DFT results

ZrO₂ in P4₂/nmc, #137 (at 15 gigapascals) was studied in SCAN+rVV10, where its volume equals 10.5 Å³ per atom. In experiments on ZrO2 (P42/nmc) at ambient pressure, the volume is 11.13 Å³/atom (diffraction).
Within GAM, In₃BSbAs₃ in R3m, #160 is found to have a volume of 27.7 Å³ per atom.
K2NiF4-type SnBa₂O₄ (+0.8% biaxial strain parallel to (001)) was studied in TM, where its volume equals 16.7 Å³ per atom. Experiment gives unstrained SnBa2O4 (I4/mmm) a volume of 16.17 Å³/atom (diffraction).
Pd₂W in Immm, #71 (+2% biaxial strain parallel to (001)) was studied in HSE, where its volume equals 15.1 Å³ per atom.
GeSi₆C in R3m, #160 (at 15 gigapascals) was studied in HSE12s+SOC, where its volume equals 16.1 Å³ per atom.
CsIO₃ in R3m, #160 was studied in PET-OMAD-S (machine-learned potential), where its volume equals 19.5 Å³ per atom. In the lab, CsIO3 (R3m) shows a volume of 20.37 Å³/atom (296 K, diffraction).
Hf₆N₂O in P3̄1m, #162 was studied in r²SCAN, where its volume equals 15.3 Å³ per atom.
ScYTe in P4/nmm, #129 was studied in r²SCAN, where its volume equals 25.1 Å³ per atom.
Within HSE, AlAg₂Sr in R3m, #160 is found to have a volume of 25.9 Å³ per atom.
Within rSCAN, ZnLiPS₄ in I4̄, #82 is found to have a volume of 21.3 Å³ per atom. Experimentally, ZnLiPS4 (I-4) has a volume of 20.96 Å³/atom (diffraction).
Within TM, Ru3PtCu2Al6 in I4mm is found to have a volume of 13.2 Å³ per atom.
Ca₅TeSe₄ in Immm, #71 was studied in PET-MAD-S 1.6 (machine-learned potential), where its volume equals 27.5 Å³ per atom.